Simulation summary

Calculations on MgCoF4 [I-42m] with r2SCAN+U yield a density of 4.12 g/cm³.
With HSE06, we obtain for orthorhombic HgO a computed band gap of 2.39 eV. In experiments on it, the band gap is 1.9 eV (montroydite).
With r2SCAN, we obtain for Pd6CuAl5 [Immm] a volume of 14.0 Å³ per atom.
Calculations on Na2UBr6 [P-31m] with r2SCAN+rVV10 yield a volume of 32.0 Å³ per atom. Experimentally, Na2UBr6 (P-3m1) has a volume of 33.07 Å³/atom (diffraction).
Calculations on Pb3(IO3)2Cl4 [C2/c] with r2SCAN yield a mean Bader charge (Pb) of 1.46 e, a mean Bader charge (I) of 2.64 e, a mean Bader charge (Cl) of -0.70 e and a mean Bader charge (O) of -1.15 e.
Calculations on PbBi4S7 [Cm] with r2SCAN+rVV10 yield an energy above hull of 8 meV/atom, a cohesive energy of 3.39 eV/atom, a density of 6.78 g/cm³ and a formation energy with spin-orbit coupling of -0.353 eV/atom. Experiment gives PbBi4S7 (orthorhombic) a density of 6.97 g/cm³.
Calculations on La3SiTe2 [Immm] with r2SCAN+rVV10 yield a reflectance (450 nm) of 32 %, a reflectance (550 nm) of 32 %, a reflectance (633 nm) of 29 % and a reflectance (650 nm) of 30 %.
With r2SCAN+rVV10, we obtain for La3SbN [P4/mbm] an interband ε2 (3 eV) of 9.2 and an interband ε2 (5 eV) of 9.3.
Calculations on Sc2AgIn3 [Pmm2] with r2SCAN yield an elastic constant (C11) of 118 GPa, an elastic constant (C12) of 43.0 GPa, an elastic constant (C13) of 40.9 GPa, an elastic constant (C22) of 134 GPa, an elastic constant (C23) of 65.8 GPa and an elastic constant (C33) of 138 GPa.
With r2SCAN, we obtain for Sc8RhAu2 [C2/m] a states at Fermi level with spin-orbit coupling of 0.39 per eV per atom.
Calculations on PaCu4Si3 [P4/mmm] with r2SCAN yield a mean Bader basin volume (Pa) of 20.2 Å³, a mean Bader basin volume (Cu) of 13.2 Å³ and a mean Bader basin volume (Si) of 15.2 Å³.
With r2SCAN+rVV10, we obtain for C29H32N4O4 [I-4] a volume of 9.2 Å³ per atom.
With r2SCAN, we obtain for SrCa2MgRh [P4/mmm] a reflectance (450 nm) of 50 %, a reflectance (550 nm) of 52 %, a reflectance (633 nm) of 52 % and a reflectance (650 nm) of 52 %.
Calculations on Na4CrSbO6 [C2] with r2SCAN+U yield a volume of 11.2 Å³ per atom.
Calculations on Rb4PbGe3Br12 [Im-3m] with r2SCAN+rVV10 yield a mean Bader basin volume (Rb) of 32.9 Å³, a mean Bader basin volume (Pb) of 22.7 Å³, a mean Bader basin volume (Ge) of 16.7 Å³ and a mean Bader basin volume (Br) of 40.2 Å³.
Calculations on Ca3Rh2Ga4 [C2/m] with r2SCAN yield an absorption of a small sphere in water (400 to 700 nm) of 22 μm²/μm³ and an absorption of a small sphere in water (700 to 1350 nm) of 5.7 μm²/μm³.
Calculations on V2Ru5Ge [Pbam] with r2SCAN yield a unscreened plasma energy of free electrons of 2.81 eV, a least unscreened plasma energy over polarisations of 2.30 eV, a sunlight absorbed by an opaque piece of 35 %, a daylight through a 10 nm film of 7 %, a width of hyperbolic range of 0.00 eV and a mean interband ε2 from 800 to 2500 nm of 47.
Calculations on Y2Zn2Se [R-3m] with r2SCAN yield a resistivity times mean free path along worst axis of 17.3 ×10⁻¹⁶ Ω m².
With r2SCAN, we obtain for ZrCuAl5 [P4/mmm] a shear modulus of 49.0 GPa, a Young's modulus of 127 GPa, a Poisson ratio of 0.29, a density of 4.14 g/cm³, a hydrostatic bulk modulus of 101 GPa and a universal anisotropy index of 0.87.
With r2SCAN, we obtain for V2NiAl [P4/mmm] a resistivity times mean free path along worst axis of 12.6 ×10⁻¹⁶ Ω m².
With r2SCAN+rVV10, we obtain for Sn3AsSe2 [I4/mmm] a shear modulus of 28.1 GPa, a Young's modulus of 72.6 GPa, a Poisson ratio of 0.29, a density of 6.36 g/cm³, a hydrostatic bulk modulus of 57.2 GPa and a universal anisotropy index of 2.4.
With r2SCAN, we obtain for TiNiZnIn [F-43m] a formation energy of -0.22 eV per atom.
With r2SCAN, we obtain for NbPdPt [Imm2] a mean Bader basin volume (Nb) of 12.9 Å³, a mean Bader basin volume (Pd) of 15.8 Å³ and a mean Bader basin volume (Pt) of 18.4 Å³.
Calculations on TaRhCuGa [F-43m] with r2SCAN + spin-orbit coupling yield a r2SCAN gap with the coupling of 0.00 eV.
Calculations on Mg6Cu16Si7 [Fm-3m] with r2SCAN yield a wavelength (dip in reflectance) of 700 nm and a reflectance (dip in reflectance) of 51 %.
Calculations on Fe2NbIn [P4/mmm] with r2SCAN (remark: metallic, and in good metals electrons carry most of the heat) yield a bulk over shear modulus of 1.85, a longitudinal sound speed of 5.18 km/s, a transverse sound speed of 2.90 km/s, a mean sound speed of 3.23 km/s, a Debye temperature of 387 K and a minimum lattice thermal conductivity of 0.99 W/(m K).
Calculations on Sr2YNbO6 [Fm-3m] with r2SCAN shifted to the HSE06 gap yield a refractive index at long wavelengths of 1.99, an electronic permittivity of 3.98, a refractive index at 589 nm of 2.04, a Abbe number of 31, an onset of direct absorption at 1 per μm of 4.86 eV and a computed onset above band gap of 0.33 eV.
Calculations on RbLiCdS2 [I-4m2] with r2SCAN+rVV10 shifted to the HSE06 gap yield a refractive index at 589 nm (across c) of 2.17 and a refractive index at 589 nm (along c) of 2.14.
Calculations on Ca2CuAu3Zn4 [P-4m2] with r2SCAN yield a field gradient Vzz (Ca) of 1.50 ×10²¹ V/m², a field gradient's asymmetry (Ca) of 0.08, a quadrupole coupling size (Ca) of 1.48 MHz, a highest NQR line (Ca) of 0.317 MHz, a field gradient Vzz (Cu) of 1.48 ×10²¹ V/m² and a field gradient's asymmetry (Cu) of 0.00.
With r2SCAN, we obtain for Cu2HgSnTeS3 [Cm] an interband ε2 (0.5 eV) of 3.8, an interband ε2 (0.75 eV) of 4.0, an interband ε2 (1 eV) of 4.5, an interband ε2 (1.25 eV) of 5.4, an interband ε2 (1.5 eV) of 7.4 and an interband ε2 (2 eV) of 5.9.
With r2SCAN + spin-orbit coupling, we obtain for Hf2VAl [P4/mmm] a magnetic anisotropy constant of 5.99 MJ/m³, a magnetic anisotropy energy of 2.8 meV per magnetic atom, a magnetic anisotropy field of 52 T, a magnetic hardness parameter of 9.56, a bound on the energy product of 16 kJ/m³ and a spin magnetisation of 0.29 T.
Calculations on InTaO4 [Pnc2] with HSE06 yield a computed band gap of 5.09 eV.